MgGa2S4 in I-4 was studied in r2SCAN, where its cell volume per atom equals 22.2 Å³/atom. Experimentally, MgGa2S4 (C2/c) has a volume of 20.81 Å³/atom (diffraction).